Calculated properties

WS₂ with a WSe₂ content of 50% and niobium doping of 10^19.6 cm⁻³, for a growth temperature of 1050 °C and an anion share of 0.7 / VASP (PBEsol with hybrid band edges) / common logarithm of the number of holes per cubic centimeter 18.58 / acceptor binding energy 0.163 eV / log₁₀ solid solubility (cm⁻³) 20.62 / supersaturation expressed as a chemical potential difference -0.682 eV
rhombohedral Lu₂ScNi₂ (R-3, No. 148), hydrogen at an interstitial site (Hᵢ) / r²SCAN / binding energy (BE) of one additional H atom 0.94 eV / relaxation volume Ω_rel of an interstitial hydrogen atom -1.8 Å^3 / ΔM_tot of the cell on adding one H atom 0.00 μB
o-zirconium ruthenium phosphide / r²SCAN / average volume per atom 15.3 Å3/atom
rhombohedral KErTe₂ (R-3m, No. 166) / r2SCAN+rVV10 / density 5.59 g/cm^3 / ΔE vs. competing phases -156 meV per atom
PdPt3S4 (P42/m) / r2SCAN+rVV10 / net spin moment 0.00 μ_B/atom
monoclinic potassium tetrasilicate (K₂Si₄O₉) (C2, No. 5) / r²SCAN / formation energy from the elements -2.84 eV/atom [experiment: K2Si4O9 (P-1): formation enthalpy -4310 kJ/mol (298 K, thermochemical tables)]
L10 TiGa / r2SCAN+rVV10 / density 6.38 g/cm^3 / ΔE vs. competing phases -21 meV per atom / cohesive energy per atom 4.52 eV/atom / D(E_F) 0.60 per eV per atom
cubic Ra₇Ba₂₅O₃₂ (Pm-3m, No. 221) / r²SCAN (remark: without LO-TO splitting) / highest-frequency Γ mode without LO–TO splitting 407 cm⁻¹
triclinic LiSi₁₁BO₂₄ (P1, No. 1) / r²SCAN / average volume per atom 20.5 Å3/atom
ScGeAsO6 (P312) / r²SCAN / calculated minimum vertical gap between the valence and conduction bands 4.22 eV
1.05 µm layer of doped (1 × 10¹⁵/cm³) AlAs / VASP (mBJ) / breakdown voltage (BV) 52.8 V / electron ionization threshold energy 3.51 eV / drift velocity of electrons at the breakdown electric field 0.631 10⁷ cm/s
trigonal NaLiTiF₆ (P312, No. 149) / r2SCAN+rVV10 / energy separation between the highest and second-highest valence bands at the VBM k-point 0.17 eV / minimum interband spacing to the next-higher band over near-edge electron states 0.00 eV / smallest separation ΔE_min to the next band for near-edge hole states 0.00 eV